DFT results

compound; space group; system; theory; result; lab value
TiTaNbC3; P3m1; neutral Ti-on-Nb antisite, 24-atom cell; PBE; "mean outward shift of the defect site's first shell of neighbours -0.020 Å; largest shift of a host atom 0.022 Å"; -
(110)-oriented orthorhombic CoNi3B2 surface; #42; 3.6 Å slab; PET-OMat-S (machine-learned potential); surface energy 2.2 J/m2; -
(100)-oriented tetragonal Fe6AlAsN2 surface; #121; 5.2 Å slab; PBE; net magnetic moment 1.0 μB/atom; -
(100)-oriented monoclinic WMo6 surface; #12; 9.0 Å slab; PBE; surface energy 2.9 J/m2; -
(110)-oriented chalcopyrite CuInTe2 surface; -; 6.5 Å slab; LDA; calculated smallest direct gap 0.631 eV; bulk CuInTe2 (I-42d): band gap 0.95 eV
NiCdSn2; -; (10-10)-oriented film, ≈7-Å-thick layer with the outermost Sn substituted by Ge, indices in the ordered crystal's lattice basis; LDA; work function 4.4 eV; -
cubic Si4GeC3; #215; N_Ge, 1-in-4 replacement; PBE; density of states within about 0.4 eV of the Fermi level 0.050 states/eV per atom; -
MoS2; -; isolated sheet; HSE06@PBE; electron affinity 3.7 eV; -
(100)-oriented tetragonal ordered InP0.6Sb0.4 surface; #119; 4.3 Å slab; r2SCAN; calculated band gap 1.3 eV; -
karrooite (MgTi2O5); #63; (001) surface plane, 10.1 Å slab; PET-OMat-S+D3(BJ) (machine-learned potential); surface energy 1.4 J/m2; -
(110)-oriented orthorhombic IrCo2Ag surface; #47; 6.4 Å slab; PBEsol; work function 5.1 eV; -
1T-CrTe2; -; isolated sheet, 2 ML; LDA; net magnetic moment 0.8 μB/atom; -